(100) PNbS4 surface [I-4, no. 82], 5.6-Å-thick slab; HSE06 (remark: doubtful: the cells may differ in a second way, such as a distortion that only some of them made, so their differences needn't come from the stated change); calculated minimum direct energy gap 1.948 eV
SrCa2F6, (110) slab, roughly 10 Å in thickness, a {111} face of the cubic parent, outermost fluorine substituted with bromine; LDA; IP 7.75 eV
As2Se3 (arsenic(III) selenide) [C2/m, no. 12], isolated sheet, 2L; PBE+D3(BJ); cleaving energy 0.53 J m⁻²
Tl6Sb5Bi [P-4m2], Ti substituting for Tl (site 2 of 3), 1 in 12; PBE; lattice parameter along the a axis 4.817 Å; cell parameter along the c axis 20.29 Å; average of the 4 shortest interatomic distances from the doping site 2.706 Å; ΔV_atom/V_atom -1.536 %
(110) CaC2-type strontium dicarbide surface, 5.8-Å-thick slab; r2SCAN; average nearest-neighbor distance 1.764 Å; separation of the film's two opposite outermost atomic planes 2.928 Å; min. internuclear distance 1.257 Å
HfTiO4 (hafnium titanate) [Pmc2_1, no. 26]; MACE-MPA-0 (machine-learned potential) (remark: doubtful); bulk elastic modulus 112 GPa [experiment: HfTiO4 (columbite-type (alpha-PbO2), disordered cations, Pbcn): bulk modulus 147 GPa (ceramic, 300 K, high-pressure x-ray diffraction)]
BaMnAu2 [P4/mmm]; RPBE; electronic DOS in a window of about ±0.2 eV centered on the Fermi energy 0.653 states/eV per atom; average vF 4.714 10⁵ m/s; degree of spin polarisation around EF -42.94 %; highest spin moment of any atom 3.934 μ_B
(010) orthorhombic bismuth fluoride surface, 3.6-Å-thick slab; HSE06@PBE; IP 9.32 eV
(11-20) KCaCO3F surface [P-6m2, no. 187], 10.3-Å-thick slab; HSE06; calculated minimum direct energy gap 5.537 eV
TiO2(B) [C2/m], (100) surface, 11.5 Å film; HSE06; CBM depth below vacuum 4.07 eV [experiment: TiO2 (phase not stated): electron affinity 3.9 eV]
(11-20) HgZn3S4 surface [P3m1, no. 156], 3.9-Å-thick slab; HSE06@PBE; calculated minimum direct energy gap 3.607 eV
PbCl2 (lead dichloride), isolated sheet; HSE06; calculated largest spacing between adjacent energy levels near the Fermi level 4.035 eV; calculated gap between the highest occupied and lowest unoccupied levels 4.035 eV
(001) Sn2GeSi surface [C2/m, no. 12], 15.0-Å-thick slab passivated with hydrogen; PBE+D3; IP 4.42 eV
FeSeS [Pmn21]; MACE-MPA-0 (machine-learned potential) (remark: without LO-TO splitting); highest-frequency Γ mode without LO–TO splitting 330 1/cm
(11-20) Ga4AlN3P2 surface [R3m, no. 160], 6.8-Å-thick slab; PBEsol; CBM depth below vacuum 4.05 eV
WTiO4 [I-4m2, no. 119]; PBEsol; formation energy per atom -2.49 eV per atom
CrMnTe2 [R3m, no. 160]; PBEsol (remark: doubtful: it includes the strain energy of another functional's geometry); formation energy per atom 0.11 eV per atom
PdNiSi2 [Pmn21]; PBE; V/N 13.7 Å3/atom
MnAu2Al [Fm-3m, no. 225], neutral gold vacancy defect, cell size N_atoms = 32; PBEsol; electronic DOS in a window of about ±0.4 eV centered on the Fermi energy 0.408 states/eV per atom; degree of spin polarisation around EF -26.91 %; net spin magnetization integrated over the cell 31.48 μ_B; highest spin moment of any atom 3.992 μ_B
TiTaAl4 [Amm2], Cd substituting for Al (site 2 of 4), 1 in 24; PBEsol; lattice parameter along the a axis 4.000 Å; lattice parameter b 3.887 Å; cell parameter along the c axis 12.18 Å; average of the 12 shortest interatomic distances from the doping site 2.837 Å; ΔV_atom/V_atom 0.808 %
2H-cadmium(II) iodide, isolated sheet, 1L; LDA; calculated energy band gap 2.26 eV [experiment: CdI2 (P-3m1): band gap 3.48 eV (an indirect gap, at 77 K, by optical absorption, on a single crystal)]
(110) Mg2SSe surface [P4/mmm, no. 123], 10.6-Å-thick slab; PBEsol; calculated minimum direct energy gap 2.408 eV
Sn3SiS8 [C2/m, no. 12], isolated sheet, 1L; PBE+D3(BJ); IP 6.58 eV
hexagonal FeGe [P6/mmm], neutral Ge vacancy (site 2 of 2), 36-atom cell, Ge-rich; MACE-MPA-0 (machine-learned potential); E_f 2.11 eV